DFT results

Calculations on CaCdCl4 [C2/m] with PBE+D3 yield a ΔHf of -2.0 eV per atom.
Calculations on As_Si (10-fold site) in cobalt nickel silicide (CoNiSi4) [R-3m] (1 in 16) with DFT-PBE yield a density of electronic states g(E) within roughly 0.4 eV on either side of the Fermi level of 0.228 states/eV per atom.
Calculations on a neutral O vacancy (site 1 of 2) in anhydrite (CaSO4) [Cmcm] (48-atom cell, from the pure elements) with MACE-MPA-0 (machine-learned potential) yield a defect formation energy of 3.1 eV.
With optB88-vdW, we obtain for a sheet of 3R-WS2 [R3m] (1 layer) a ΔHf of -1.0 eV per atom.
Calculations on a neutral S interstitial in Cd2MgZnS3Te [Pm] (32-atom cell) with DFT (r2SCAN) yield a displacement d_max of the most displaced host atom of 0.924 Å.
With DFT (LDA), we obtain for a freestanding sheet of TlGaSeTe [P3m1] (2 layers) (remark: doubtful) an ionization potential (IP) of 5.9 eV.
Calculations on As_Te in Li5GaN2Te [P4/mmm] (1 in 4) with PBE+D3 (remark: doubtful: it includes the strain energy of another functional's geometry) yield an energy of substitution of 1.0 eV.
With DFT-PBE, we obtain for CoTiO3 [R-3] a ΔHf of -2.1 eV per atom. Experiment gives it a formation enthalpy of -1207.5 kJ/mol (trigonal, 298 K).
Calculations on a (11-20) slab of RuRh intermetallic [R-3m] (6.7 Å film) with DFT-PBEsol yield an E_surf of 3.1 J/m2.
With PBE+D3(BJ), we obtain for P_S (site 1 of 4) in ordered Ta0.75Nb0.25S2 [Pmm2] (1 in 16) an energy of substitution of 1.9 eV.
Calculations on Al2Cl3F3 [Fmmm] with DFT (r2SCAN) yield a volumetric mass density of 2.623 g cm⁻³, a mean nearest-neighbour (NN) spacing of 2.000 Å, a lattice parameter a of 7.151 Å, a cell parameter along the b axis of 8.244 Å, a c of 9.337 Å and a mean separation ⟨d⟩ between fluorine and its 2 closest neighbors of 1.820 Å.
Calculations on a (10-10) slab of LiMg2 intermetallic [R32] (7.9 Å film) with MEAM (force field) yield an E_surf of 0.7 J/m2.
Calculations on the (010) surface of monoclinic KO3Cl [P21/m] (14.0 Å film) with DFT-PBEsol yield an ionization potential (IP) of 6.7 eV.
With DFT-PBE, we obtain for rock-salt AlAs a bulk modulus of 81 GPa. In the lab, AlAs (F-43m) shows a bulk modulus of 74 GPa (X-ray diffraction in a diamond anvil cell).
Calculations on a (001) slab of titanium niobium nitride (Ti2NbN3) [I4/mmm] (12.8 Å film) with DFT-PBEsol yield a density of electronic states g(E) within roughly 0.2 eV on either side of the Fermi level of 0.505 states/eV per atom.
With PET-MAD-S 1.6 (machine-learned potential), we obtain for a neutral Zn vacancy in C15 ZrZn2 [Fd-3m] (24-atom cell, Zn-rich) a defect formation energy of 2.2 eV.
With PBE+D3(BJ), we obtain for a sheet of VCl3 [R-3] (1 layer) a net spin moment of 0.5 μB per atom.
With SevenNet-0 (machine-learned potential), we obtain for Ni3Fe intermetallic [I4/mmm] a ΔHf of -0.1 eV per atom.
With DFT-PBE, we obtain for ferroelectric LiNbO3 [R3c] an atomic volume of 11 Å3/atom. As measured, it has a volume of 10.63 Å³/atom (293 K, diffraction).
With vdW-DF-C09, we obtain for Cl_O (next to 3 Al and 1 Ga) in monoclinic GaAlO3 [C2/m] (5.56% Cl) a calculated largest energy gap near the Fermi level of 2.679 eV and a calculated HOMO-LUMO energy gap ΔEHL of 0.000 eV. Measurements on GaAlO3 (alloy, R-3c) find a band gap of 6.45 eV (film, XPS energy-loss onset).
Calculations on Fe2B [I4/mcm] with DFT-PBEsol yield a density of electronic states g(E) within roughly 0.4 eV on either side of the Fermi level of 0.867 states/eV per atom, a spin polarization around the Fermi energy of -6.25 % and a largest atomic spin magnetic moment of 1.651 Bohr magnetons. Experimentally, it has an ordered moment of 1.9 μB (tetragonal CuAl2-type, for Fe).
With DFT (LDA), we obtain for In3Al2AsSb4 [Cm] a ΔHf of -0.2 eV per atom.
Calculations on Ti_Zr^{×} in ordered Zr0.5Ti0.5N [P4/mmm] (32-atom cell, from the pure elements) with MACE-MPA-0 (machine-learned potential) yield a defect formation energy of -0.1 eV.
With DFT (r2SCAN), we obtain for aluminum gallium magnesium oxide (AlGaMgO4) [Imma] a ΔHf of -2.8 eV per atom.
Calculations on rock-salt NiO with DFT-PBEsol (remark: not the ground state) yield a lattice parameter a of 4.113 Å. In the lab, it shows a = 4.176 Å (rock salt, XRD).
With DFT-PBEsol, we obtain for the (100) orthorhombic MgGeN2 surface (13.7 Å film) an ionization potential (IP) of 4.9 eV.
With r²SCAN+rVV10, we obtain for a (111) slab of PdRu3 intermetallic [Pm-3m] (13.1 Å film) a calculated band gap Eg of 0.0 eV.
With HSE06@PBE, we obtain for a (100) slab of silver lithium sulfide (AgLiS) [Cmcm] (4.5 Å film) an ionization potential (IP) of 6.3 eV.
Calculations on AlGa2P3O12 [C2] with LAK (remark: doubtful: it includes the strain energy of another functional's geometry) yield an alloy formation enthalpy from the P3121 parent compounds GaPO4 and AlPO4 of 0.475 meV/atom.
With DFT-PBE, we obtain for β-Si3N4 [P6_3/m] a volumetric mass density of 3.130 g cm⁻³, a mean nearest-neighbour (NN) spacing of 1.745 Å, a lattice parameter a of 7.664 Å, a c of 2.926 Å and a mean separation ⟨d⟩ between silicon and its 4 closest neighbors of 1.747 Å. In the lab, it shows a density of 3.187 g/cm³ (β, calculated from lattice constants) and a = 7.607, c = 2.911 Å.
Calculations on niobium molybdenum sulfide (NbMoS4) [Cm] with PBE+D3(BJ) yield a density of electronic states g(E) within roughly 0.2 eV on either side of the Fermi level of 0.489 states/eV per atom.
Calculations on the (001) orthorhombic SrSnO3 surface [Pnma] (8.7 Å film) with HSE06@PBE yield a calculated band gap Eg of 2.6 eV. In the lab, bulk SrSnO3 (perovskite, Pnma) shows an optical gap of 4.06 eV.